DFT results

crystal & space group & case & theory & remark & result & measured \\
\hline
Na2In2GeS6 & Cc & +2.25% uniaxial strain along [100], other dimensions held & DFT-LDA & - & calculated band gap 2.0 eV & unstrained Na2In2GeS6 (Cc): band gap = 3.17 eV (powder, 298 K, UV-vis diffuse reflectance) \\
SnAg2Br4Cl2 & I4/mmm, #139 & - & GGA-PBEsol & - & lowest optical phonon at the zone centre (negative if imaginary) -104.7 cm⁻¹ & - \\
Li2AuAs & Fm-3m & - & GGA-PBEsol & - & density of states within about 0.2 eV of the Fermi level 0.284 states/eV per atom; mean Fermi velocity 9.545 10⁵ m/s & - \\
Ca2SrF6 & P-3m1, #164 & -3.6% (0001) biaxial strain, out-of-plane dimension fixed & GGA-PBEsol & - & calculated band gap 7.4 eV & - \\
CsRb & P4/mmm & -2.4% biaxial strain in the (001) plane & GGA-PBE & - & density of states within about 0.2 eV of the Fermi level 1.008 states/eV per atom; mean Fermi velocity 4.752 10⁵ m/s & - \\
In3Bi & Fm-3m & on the lattice of Li3Bi & PET-OMat-S (machine-learned potential) & without LO-TO splitting & top optical phonon 178 cm-1 & - \\
TiOHCl & Pmm2, #25 & biaxial ε∥ = -0.8%, (001) plane & GGA-PBEsol & - & density of states within about 0.2 eV of the Fermi level 0.413 states/eV per atom; mean Fermi velocity 2.255 10⁵ m/s; spin polarisation near the Fermi level -1.03 %; largest spin moment on one atom 0.719 μB; energy relative to the unstrained cell 0.914 meV/atom; mean in-plane stress, positive in tension -1.476 GPa & - \\
2H-WS2 & P63/mmc, #194 & - & PET-MAD-S 1.6 (machine-learned potential) & doubtful: it includes the strain energy of another functional's geometry & energy relative to the R-3m structure -282.0 meV/atom & - \\